ordered W₀.₅Mo₀.₅S₂ in P-6m2, hexagonal, [11-20] axis strained by +3%, remaining dimensions unchanged by rev-vdW-DF2 -> calculated min. direct gap 1.348 eV [expt.: unstrained W0.5Mo0.5S2 (alloy, P63/mmc): smallest direct gap 1.85 eV (photoluminescence)]
ZrSi₂C₃ in P6₃mc, hexagonal by PBEsol+SOC -> calculated min. direct gap 0.578 eV
ordered AlP₀.₅As₀.₅ in P3m1, trigonal, [1-100]–[0001] shear strain: +2.4% by HSE06@PBE -> calculated min. direct gap 2.698 eV
ordered Al₀.₂₅Ga₀.₇₅Sb in P3m1, trigonal, under an applied pressure of 2 GPa by r2SCAN0 -> calculated min. direct gap 1.700 eV